DFT results

Li₃Fe₃PdO₈ (R3̄m); SCAN; highest spin magnetic moment among all atomic sites: 4.127 Bohr magnetons
CrTaNbC₃ (Amm2), spins ferromagnetic; r²SCAN; highest spin magnetic moment among all atomic sites: 2.385 Bohr magnetons
Hf₉Fe₈Ni₃ (I4/m); PBE; highest spin magnetic moment among all atomic sites: 0.370 Bohr magnetons
Ni2ZnNb2O8 (C2/c); PBE+U; highest spin magnetic moment among all atomic sites: 1.770 Bohr magnetons
MnFe2Al (I4/mmm), at 6 GPa; r²SCAN; highest spin magnetic moment among all atomic sites: 2.526 Bohr magnetons
CsLiCoF4 (P4/mmm), at 4.5 GPa; PBEsol+U; highest spin magnetic moment among all atomic sites: 2.716 Bohr magnetons
Mn₅In₃B (P6₃/mcm); PBE; highest spin magnetic moment among all atomic sites: 3.160 Bohr magnetons
Sr₂RuBiO₆ (Fm3̄m); LAK (remark: not the ground state); highest spin magnetic moment among all atomic sites: 2.298 Bohr magnetons
NiBrI (R3m), +1.5% biaxial strain in the (0001) plane; vdW-DF-C09; highest spin magnetic moment among all atomic sites: 1.277 Bohr magnetons
Mn₂CuTa₂O₈ (P1̄); r²SCAN; highest spin magnetic moment among all atomic sites: 4.480 Bohr magnetons
RbFeF4 (P4/mmm), +3% biaxial strain in the (001) plane; HSE06; highest spin magnetic moment among all atomic sites: 4.324 Bohr magnetons
Sr₅V₂SbO₁₀ (Cm); r²SCAN; highest spin magnetic moment among all atomic sites: 1.620 Bohr magnetons
CuZnO2 (P-6m2); HSE06 (remark: doubtful); highest spin magnetic moment among all atomic sites: 0.164 Bohr magnetons
MoCoP (Pnma); PBE; highest spin magnetic moment among all atomic sites: 0.000 Bohr magnetons
Ba2TiVS6 (P-3m1), -1% biaxial strain in the (0001) plane; PBEsol; highest spin magnetic moment among all atomic sites: 0.321 Bohr magnetons
La₂Mn₂O₃Se₂ (I4/mmm), -2% uniaxial strain along [100]; PBEsol; highest spin magnetic moment among all atomic sites: 3.583 Bohr magnetons; E_strained − E_unstrained: 2.969 meV atom⁻¹; uniaxial stress (tension positive): -2.799 GPa; vs expt.: unstrained La2Mn2O3Se2 (I4/mmm): ordered moment = 4.15 μB (for Mn, at 6 K, by neutron powder diffraction)
K₃Co₂F₉ (P6₃/mmc); r²SCAN; highest spin magnetic moment among all atomic sites: 3.190 Bohr magnetons
Sr₆Gd₂W₃O₁₈ (R3̄m); PBE+U; highest spin magnetic moment among all atomic sites: 6.830 Bohr magnetons
layered perovskite Sr₂RuO₄, +1% biaxial strain in the (100) plane; PBE (remark: doubtful); highest spin magnetic moment among all atomic sites: 0.104 Bohr magnetons
Hf3VO8 (C2/m); PBEsol; highest spin magnetic moment among all atomic sites: 0.980 Bohr magnetons
RbNa7Ni2O6 (C2/m); PBE+U; highest spin magnetic moment among all atomic sites: 1.630 Bohr magnetons
PdFe (Pm3̄m); PBE (remark: not the ground state); highest spin magnetic moment among all atomic sites: 3.090 Bohr magnetons; vs expt.: PdFe (CuAu type, P4/mmm): ordered moment = 2.9 μB (for Fe, ordered state)
Na₂CoRe₂O₈ (P1̄); PBE+U; highest spin magnetic moment among all atomic sites: 2.520 Bohr magnetons
VTe (Cmcm); PBEsol; highest spin magnetic moment among all atomic sites: 1.896 Bohr magnetons
NaNdO₂ (I4₁/amd); HSEsol (remark: not the ground state); highest spin magnetic moment among all atomic sites: 2.829 Bohr magnetons
CrCl3, sheet; PBE; highest spin magnetic moment among all atomic sites: 2.870 Bohr magnetons
KMgMnF6 (Imma); PBE+U; highest spin magnetic moment among all atomic sites: 3.810 Bohr magnetons
AuH₄CoO₄ (P1̄); optB86b-vdW; highest spin magnetic moment among all atomic sites: 1.502 Bohr magnetons
La₃FeAl₂O₉ (P4/mmm), -1% biaxial strain in the (110) plane; PBEsol (remark: doubtful); highest spin magnetic moment among all atomic sites: 2.054 Bohr magnetons
monoclinic Li₂MnO₃, +1.5% uniaxial strain along [100], other dimensions held; PBEsol (remark: not the ground state); highest spin magnetic moment among all atomic sites: 2.422 Bohr magnetons; E_strained − E_unstrained: 1.657 meV atom⁻¹; uniaxial stress (tension positive): 4.311 GPa; vs expt.: Li2MnO3 (C2/m): ordered moment = 2.29 μB (for Mn, roughly, at 10 K, by neutron diffraction, on a single crystal)
V₂NiP₃ (C2/m); PBE; highest spin magnetic moment among all atomic sites: 0.000 Bohr magnetons
HgMnTe2 (P-4m2); PBEsol; highest spin magnetic moment among all atomic sites: 4.133 Bohr magnetons